First-principles data

LaB6 (lanthanum hexaboride) in No. 221
functional: WC
frequency of the lowest Γ-point optical mode (negative values denote imaginary frequencies): 187.2 1/cm

InTe (indium(II) telluride) in No. 160
functional: DFT (LDA)
calculated Eg^dir: 0.191 eV
experiment: InTe (tetragonal TlSe-type, I4/mcm): band gap = 0.4 eV (77 K, scanning tunnelling spectroscopy)

Al3C4Zr2 in No. 194, +2% axial strain in the [11-20] direction
functional: MACE-MPA-0 (machine-learned potential)
volume per atom: 12.2 Å3/atom

AlVC2 in P3m1
functional: PET-OMat-S (machine-learned potential)
volume per atom: 10.7 Å3/atom

AlAs3Ga2 in No. 8
functional: DFT-PBEsol
hole effective mass (harmonic mean over directions): 0.137 m_e

CaI2 (calcium diiodide) in No. 58
functional: DFT (LDA)
calculated band gap Eg: 3.22 eV
experiment: CaI2 (P-3m1): band gap = 6.0 eV

HfN2Zr in No. 123
functional: PET-MAD-S 1.6 (machine-learned potential)
remark: without LO-TO splitting
top zone-centre optical mode: 493 1/cm

Bi2Cd2Te5 in No. 164, +1.5% axial strain in the [1-100] direction
functional: rev-vdW-DF2
volume per atom: 33.9 Å3/atom

Al6CuIr in No. 187, P = 5 GPa
functional: BLYP
electronic density of states near the Fermi level (within about 0.2 eV): 0.318 states/eV per atom

BaMnO2S in No. 123, same cell size and shape as BaTiO2S
functional: RPBE
magnetic moment per atom: 0.66 μ_B/atom

Al2AsSb in No. 160
functional: DFT-PBEsol
conduction-band effective mass: 0.08 m_e

wurtzite zinc(II) oxide
functional: PBE+SOC
calculated Eg^dir: 0.954 eV
experiment: band gap = 3.37 eV (wurtzite)